When Cu2MnGaTe4 (I-4) (+1.6% biaxial strain in the (001) plane) is calculated with PBEsol, the net magnetization is 0.50 μ_B/atom.
We ran PBE+U on rhombohedral Cs<sub>2</sub>Mn<sub>3</sub>TiF<sub>12</sub> (R-3m) and found that its net magnetization is 0.28 μ_B/atom.
We ran PBEsol on Li2VSe2 (Fmm2) and found that its net magnetization is 0.60 μ_B/atom.
When L10 FePt (P4/mmm) (+0.5% biaxial strain in the (001) plane) is calculated with SCAN, the net magnetization is 1.76 μ_B/atom. Measurements on unstrained FePt (P4/mmm) find a net moment of 1.7 μB/atom.
When tetragonal TiNbO<sub>4</sub> (I-4m2) (uniaxially strained by +1.5% along [001]) is calculated with PBEsol, the net magnetization is 0.10 μ_B/atom.
When cubic Mn (Im-3m) is calculated with r2SCAN (remark: not the ground state), the net magnetization is 1.10 μ_B/atom.
We ran PBE on cubic GdFeO3 (Pm-3m) (at 20 GPa) and found that its net magnetization is 1.88 μ_B/atom. Experimentally, GdFeO3 (orthoferrite, Pnma) at ambient pressure has a saturation moment per atom of 0.0098 μB (in a saturating field, weak ferromagnetic moment of canted antiferromagnet).
When GdN (Fm-3m) (-1% biaxial strain in the (110) plane) is calculated with PBE, the net magnetization is 3.50 μ_B/atom. In the lab, unstrained GdN (Fm-3m) shows a saturation moment per atom of 3.5 μB.
We ran WC on hexagonal Co<sub>2</sub>In (P6<sub>3</sub>/mmc) (pressurized to 16 GPa) and found that its net magnetization is 0.61 μ_B/atom.
We ran PBEsol on hexagonal TiNbCo<sub>6</sub> (P-6m2) (shear strain of +2.25% between the [0001] and [1-100] directions) and found that its net magnetization is 0.00 μ_B/atom.
We ran PBE+D3(BJ) on WReS2Se2 (P-6m2) and found that its net magnetization is 0.08 μ_B/atom.
We ran vdW-DF-cx on trigonal HfV<sub>4</sub>S<sub>5</sub>Se<sub>5</sub> (P3m1) and found that its net magnetization is 0.20 μ_B/atom.
We ran PBEsol on monoclinic IrRhCo<sub>2</sub> (Cm) (uniaxially strained by -2% along [010]) and found that its net magnetization is 0.56 μ_B/atom.
We ran optB88-vdW on triclinic FeC<sub>2</sub>N<sub>2</sub>S<sub>2</sub> (P-1) (-0.8% (001) biaxial strain) and found that its net magnetization is 0.00 μ_B/atom.
We ran PBE+D3(BJ) on 1T-VS<sub>2</sub> (using the VSe<sub>2</sub> cell parameters) (remark: doubtful) and found that its net magnetization is 0.25 μ_B/atom.
We ran r2SCAN on monoclinic MnZn<sub>2</sub>Ta<sub>2</sub>O<sub>8</sub> (C2/c) and found that its net magnetization is 0.00 μ_B/atom.
We ran PBEsol on Co2AgCu3 (Pm) and found that its net magnetization is 0.50 μ_B/atom.
When tetragonal Tl<sub>2</sub>Ba<sub>2</sub>CuO<sub>6</sub> (I4/mmm) (+2.25% (100) biaxial strain) is calculated with LDA, the net magnetization is 0.00 μ_B/atom.
We ran PBEsol on V3C2F (P-4m2) (on the lattice of Ti3C2F) and found that its net magnetization is 0.34 μ_B/atom.
We ran SCAN on Sr2MgReO6 (Fm-3m) (remark: doubtful: the smearing may have much effect on the result) and found that its net magnetization is 0.00 μ_B/atom.
When Ba2TiVO6 (P4/mmm) (+3% uniaxial strain along [001]) is calculated with PBEsol, the net magnetization is 0.07 μ_B/atom.
We ran PBE on rhombohedral Co<sub>2</sub>Ni<sub>2</sub>Al<sub>3</sub> (R-3m) (-1.2% (0001) biaxial strain) and found that its net magnetization is 0.36 μ_B/atom.
We ran rev-vdW-DF2 on orthorhombic CoZrH<sub>3</sub> (Cmcm) (FM) (remark: doubtful) and found that its net magnetization is 0.04 μ_B/atom.
We ran PBE+U on tetragonal Rb<sub>5</sub>Ni<sub>2</sub>FeO<sub>6</sub> (I-42d) and found that its net magnetization is 0.07 μ_B/atom.